Computed values

1. NaTl-type LiZn (space group Fd-3m): GGA-PBEsol volume per atom 14 Å³ per atom; vs experiment: volume = 15.14 Å³/atom (diffraction)
2. wurtzite BP, P = 3 GPa: GFN1-xTB (tight binding) (remark: without LO-TO splitting) highest Γ-point phonon frequency 804 cm⁻¹; vs experiment: BP (zinc blende, F-43m) at ambient pressure: highest zone-centre phonon = 794 cm⁻¹ (300 K, Raman scattering)
3. CaC2 (space group I4/mmm), at 5 GPa: SCAN volume per atom 15 Å³ per atom; vs experiment: CaC2 (P-1) at ambient pressure: volume = 16.32 Å³/atom (diffraction)
4. wurtzite ZnO (space group P6<sub>3</sub>mc): AM05 CBM effective mass 0.15 m0; vs experiment: electron mass = 0.27 m_e (wurtzite)